Simulation summary

* alpha-KHF₂ (I4/mcm), Ca at the K position (Ca_K), on 1 of 8 sublattice sites: DFT-LDA substitution energy 0.95 eV
* YNbO₄(0 1 0) surface (P2/c), 10.8 Å thick: PBE0@PBE calculated smallest direct gap 6.096 eV; vs experimental value: YNbO4 (C2/c): optical gap 4.4 eV (at an unstated temperature, from Tauc plots of transmittance, on a single crystal)
* SiSSe (P3m1), 2D sheet, layer count 5: r²SCAN+rVV10 (remark: doubtful: the gap is so narrow that the bands may be crossed or inverted) calculated smallest direct gap 0.861 eV
* BiSbTe₂Se (R3m), 2D sheet, 1-layer slab: HSE06@PBE (remark: doubtful) electron affinity 4.47 eV
* InAlSe3 (R3c), (11-20) surface, 6.6 Å film: GGA-PBEsol electron affinity 4.92 eV
* rhombohedral Bi2Se3 (R-3m), sheet, 1 layer: DFT-LDA electron affinity 5.37 eV
* CdI2-type MgBr₂, S at the Br position (S_Br), -0.5% biaxial strain in the (0001) plane, 1/18 doping: vdW-DF-cx calculated widest gap near the Fermi level 4.097 eV, calculated gap between filled and empty levels 0.516 eV; vs experimental value: undoped MgBr2 (P-3m1): band gap 8.2 eV
* CdMg2ZnS2Se2 (Cmm2): GGA-PBEsol bulk modulus 58 GPa
* In₅GaSe₄S₂ (Cm): GLLB-SC calculated smallest direct gap 1.272 eV
* LiAgReI₆ (R3), 2D sheet, 1-layer slab: DFT-LDA (remark: doubtful: it includes the strain energy of another functional's geometry) energy of formation -0.52 eV/atom
* rock-salt MgO(0 0 1) surface, 4.2 Å thick: HSE06@PBE calculated band gap 4.93 eV; vs experimental value: bulk MgO (Fm-3m): band gap 7.8 eV
* Ga₂Al₂SbAs₃(112̄0) surface (R3m), 8.3 Å thick: r²SCAN ionization energy 5.25 eV
* ZrVN₂(101̄0) surface (R3̄m), 5.4 Å thick: r²SCAN calculated band gap 0.00 eV
* MgCdGa₄O₈ (F4̄3m), neutral Cd on the Ga site (Cd_Ga), supercell of 28 atoms: DFT-LDA (remark: doubtful) net spin moment of the cell 0.489 μB, largest spin moment on one atom 0.076 μB
* cubic ScN(1 1 0) surface, 9.5 Å thick: PET-OMat-S (machine-learned potential) surface energy 2.57 J/m2
* hexagonal GdCl₃(0001) surface, 4.1 Å thick: GGA-PBE ionization energy 8.11 eV